Computed values

HSE06+D3(BJ) run on Bi2TeI (R-3m), -2.4% biaxial strain in the (0001) plane (remark: doubtful: the step to a band edge, which was taken from another method's bands, may not hold here) finished: calculated direct band gap = 0.303 eV
PBE0 run on InAl2As3 (P3m1), ε_[0001] = +1.6%, uniaxial finished: calculated direct band gap = 2.166 eV
HSE06@PBE run on Hf5S6Se4 (Cm) finished: calculated direct band gap = 1.439 eV
GLLB-SC run on BaSrMg4Sb4 (P-3m1) finished: calculated direct band gap = 2.525 eV
PW91 run on GeSi3O8 (C2) finished: calculated direct band gap = 4.905 eV
PBE0 run on KNaCl2 (P-3m1), (0001) in-plane biaxial strain of +1.5% finished: calculated direct band gap = 6.958 eV
HSE06@PBE run on Al2O3 (aluminum oxide) (Pnnm), under 8 GPa finished: calculated direct band gap = 5.479 eV; vs experiment: Al2O3 (corundum (alpha), R-3c) at ambient pressure: optical gap = 8.8 eV (300 K, optical spectroscopy)
HSE06@PBE run on PbCdF4 (P4/mmm) finished: calculated direct band gap = 5.075 eV
r2SCAN run on InGaAlSb3 (P3m1) (remark: doubtful: the gap is so narrow that the bands may be crossed or inverted) finished: calculated direct band gap = 0.048 eV
r2SCAN run on CO2 (carbon dioxide) (P42/mnm), under 9 GPa finished: calculated direct band gap = 1.959 eV
r2SCAN run on GaAl5N6 (P-6m2) finished: calculated direct band gap = 3.216 eV
LDA run on alpha-magnesium hydride finished: calculated direct band gap = 4.285 eV
HSEsol run on Hf2ZrSiO8 (Cmmm) finished: calculated direct band gap = 4.194 eV
r2SCAN run on WMoO6 (P4mm), under 3 GPa finished: calculated direct band gap = 0.364 eV
rev-vdW-DF2 run on 1T-PtS2 (P-3m1), on the lattice of PtSe2 finished: calculated direct band gap = 0.582 eV
PBEsol run on Sn2ZnO3 (C2/m), (001) in-plane biaxial strain of +1% finished: calculated direct band gap = 1.687 eV
PBEsol run on Mo4S3Se3Te2 (Pm) finished: calculated direct band gap = 0.961 eV
PBE run on BaSr2Ti3O9 (P-3m1), (0001) in-plane biaxial strain of -2% finished: calculated direct band gap = 1.971 eV
r2SCAN+rVV10 run on PbSrZrSnO6 (P4/mmm), under 7.5 GPa finished: calculated direct band gap = 3.442 eV
HSE06 run on Rb2YCuCl6 (Fm-3m) finished: calculated direct band gap = 4.479 eV
revPBE run on SnPbCd2Zn4Te8 (Pm) finished: calculated direct band gap = 1.338 eV
HSEsol run on 1T-hafnium diselenide (P-3m1) finished: calculated direct band gap = 2.090 eV; vs experiment: smallest direct gap = 2.02 eV (1T, reflectivity)
LDA run on cubic perovskite KTO, ε_[110] = +3%, uniaxial finished: calculated direct band gap = 2.537 eV; vs experiment: unstrained KTaO3 (Pm-3m): smallest direct gap = 4.35 eV (single crystal, spectroscopic ellipsometry)
PBE+D3(BJ) run on PbHgSeTe (P63mc), +2.4% (0001) biaxial strain, out-of-plane dimension fixed finished: calculated direct band gap = 0.446 eV